Formula & Symmetry & Case & Theory & Remark & Conduction band minimum below the vacuum level [eV] & experiment \\
\hline
ordered Sn₀.₅Ge₀.₅Se & Pmc2₁, orthorhombic & atomically thin sheet, 1 layer thick & HSE06@PBE & doubtful & 3.5 & - \\
ScSbSe2Te & R3m & sheet, 1 layer & PBE+D3(BJ) & doubtful & 4.8 & - \\
ordered Mg₀.₇₅Zn₀.₂₅O & P4/mmm, tetragonal & (110) facet, t_film = 8.5 Å & PBEsol & - & 2.4 & - \\
ordered Ge₀.₅Si₀.₅CrTe₃ & R3, rhombohedral & atomically thin sheet, 1 layer thick & rVV10 & - & 4.7 & - \\
cubic AlAs & - & (110) facet, t_film = 4.1 Å & PBE+D3(BJ) & - & 3.7 & AlAs (zincblende, F-43m): electron affinity 3.5 eV (298 K) \\
cinnabar (HgS) & P3₂21, trigonal & (101̄0) facet, t_film = 8.3 Å & PBEsol & - & 4.5 & - \\
orthorhombic GeSe & - & atomically thin sheet, 2-layer stack & LDA & - & 3.8 & GeSe (Pnma): electron affinity 4.27 eV (ionisation energy less the band gap) \\
ordered MoSe₀.₂₅S₀.₇₅Te & - & atomically thin sheet & HSE06 & doubtful & 4.4 & - \\
TlBiCl₄ & Cmmm, orthorhombic & (010) facet, t_film = 5.1 Å & PBEsol & - & 4.3 & - \\
Pb₃CdTe₄ & C2/m, monoclinic & (100) facet, t_film = 7.3 Å & PBEsol & - & 4.0 & - \\
MgZnCl4 & C2/m & sheet, 2 layers & HSE06@PBE & - & 3.0 & - \\
WSSe & R3m, rhombohedral & atomically thin sheet, 3-layer stack & PBE+D3(BJ) & doubtful & 5.1 & - \\
CsInI₂ & P3̄m1, trigonal & (101̄0) facet, t_film = 13.4 Å & r2SCAN & - & 2.5 & - \\
InGaAlP₃ & P3m1, trigonal & (112̄0) facet, t_film = 7.9 Å & PBEsol & - & 4.2 & - \\
3C-SiC & F-43m & (110) surface, 6.2 Å film, hydrogen-capped & PBE0@PBE & - & 2.1 & - \\
Ta₂O₅ & Cmmm, orthorhombic & (010) facet, t_film = 6.5 Å & PBEsol & - & 3.7 & Ta2O5 (phase not stated): electron affinity 3.2 eV \\
ordered Ga₀.₂₅Al₀.₇₅N & Pmn2₁, orthorhombic & (100) facet, t_film = 6.3 Å & PBEsol & - & 3.4 & - \\
Na2BrCl & P4/mmm & (110) surface, 14.4 Å film & PBE0@PBE & - & 1.3 & - \\
zinc-blende InP & F-43m & (110) surface, 10.5 Å film & PBE & - & 4.1 & electron affinity 4.38 eV (single crystal, (110) face, photoelectric threshold minus gap) \\
ordered Hg₀.₂₅Zn₀.₇₅S & Cm, monoclinic & (010) facet, t_film = 9.6 Å & PBEsol & - & 4.1 & - \\
rock-salt LiI & - & (001) facet, t_film = 5.9 Å & PBEsol & - & 1.9 & LiI (Fm-3m): electron affinity 1.4 eV \\
ordered AlSe₀.₅S₀.₅ & - & aluminum-site cadmium (CdAl) (next to 1 Al and 3 S) in a sheet, 4.17% Cd-doped & PBEsol & doubtful & 5.6 & - \\
ZrS₂ & P2₁/c, monoclinic & (001) facet, t_film = 6.2 Å & r2SCAN & - & 5.2 & - \\
MgO & - & slab model of the (110) surface, around 7 angstroms thick, outermost magnesium swapped out for zinc & LDA & - & 4.7 & - \\
strontianite (SrCO₃) & Pnma, orthorhombic & (001) facet, t_film = 16.8 Å & HSE06@PBE & - & 0.6 & - \\
ScYAlN3 & P3m1 & (11-20) surface, 9.5 Å film & PBEsol & - & 2.3 & - \\
Cs₂NF & - & slab model of the (100) surface, ≈7-Å-thick layer, indices in the ordered crystal's lattice basis & PW91 & - & 3.4 & - \\
high-temperature BaGeO₃ & - & (001) facet, t_film = 6.4 Å & r2SCAN & - & 1.2 & - \\
zinc-blende GaN & - & (110) facet, t_film = 11.0 Å & PBEsol+D3(BJ) & - & 3.9 & GaN (P63mc): electron affinity 4.1 eV \\
α-cristobalite SiO₂ & - & (100) facet, t_film = 10.2 Å & HSE06@PBE & - & 4.4 & SiO2 (phase not stated): electron affinity 0.9 eV \\
BaSrCuO₃ & Imm2, orthorhombic & (010) facet, t_film = 8.0 Å & PBE & - & 2.2 & - \\
hexagonal Rb₃Sb & P6₃/mmc, hexagonal & (0001) facet, t_film = 11.1 Å & HSE06@PBE & - & 1.7 & Rb3Sb (cubic): electron affinity 1.2 eV (p-type photocathode) \\